{"compound": "α-Ti", "space_group": "P63/mmc", "method": "PBE", "bulk modulus [GPa]": 112, "measured": "bulk modulus 107 GPa (hcp, polycrystal)"}
{"compound": "PbGeSiN4", "space_group": "Pm", "method": "PBE+D3(BJ)", "me* [mₑ]": 0.25}
{"compound": "Ca2NF", "space_group": "P-3m1", "method": "r2SCAN", "formation energy per atom [eV per atom]": -2.17}
{"compound": "SnSiO4", "space_group": "Cmmm", "system": "at 6 GPa", "method": "PBE", "average volume per atom [A^3/atom]": 10.0}
{"compound": "W2GeSiO8", "space_group": "Imm2", "method": "r2SCAN", "formation energy per atom [eV per atom]": -2.05}
{"compound": "Ge2BiSb3Te8", "space_group": "Cm", "system": "at 3 GPa", "method": "r2SCAN", "average volume per atom [A^3/atom]": 28.9}
{"compound": "YRu2Si2", "space_group": "I4/mmm", "system": "at 8 GPa", "method": "PBEsol", "average volume per atom [A^3/atom]": 15.6}
{"compound": "CdZnO2", "space_group": "R3m", "method": "PBEsol", "remark": "without LO-TO splitting", "ω_max(Γ) [cm⁻¹]": 540}
{"compound": "Ti2Nb2VN5", "space_group": "I4mm", "system": "-2% biaxial strain in the (100) plane", "method": "PBEsol", "cell parameter along the c axis [angstrom]": 20.92, "crystallographic density Dx [g/cc]": 7.051, "mean nearest-neighbor separation [angstrom]": 2.059, "shortest Nb–neighbor distance in the first coordination shell [angstrom]": 2.059, "d_max from Nb to its first coordination shell [angstrom]": 2.157, "lattice strain perpendicular to the (100) planes [%]": 1.803}
{"compound": "ScPb2NbO6", "space_group": "Amm2", "system": "-2% biaxial strain in the (001) plane", "method": "PBEsol", "calculated band-gap energy [eV]": 2.57, "measured": "unstrained ScPb2NbO6 (alloy, Pm-3m): band gap 3.2 eV (optical absorption edge)"}
{"compound": "In5GaTe4Se2", "system": "nanosheet, +3% biaxial strain in its plane", "method": "PBEsol", "calculated band-gap energy [eV]": 1.07}
{"compound": "HfMoN2", "space_group": "P-6m2", "system": "at 3 GPa", "method": "MACE-MPA-0 (machine-learned potential)", "remark": "without LO-TO splitting", "ω_max(Γ) [cm⁻¹]": 449}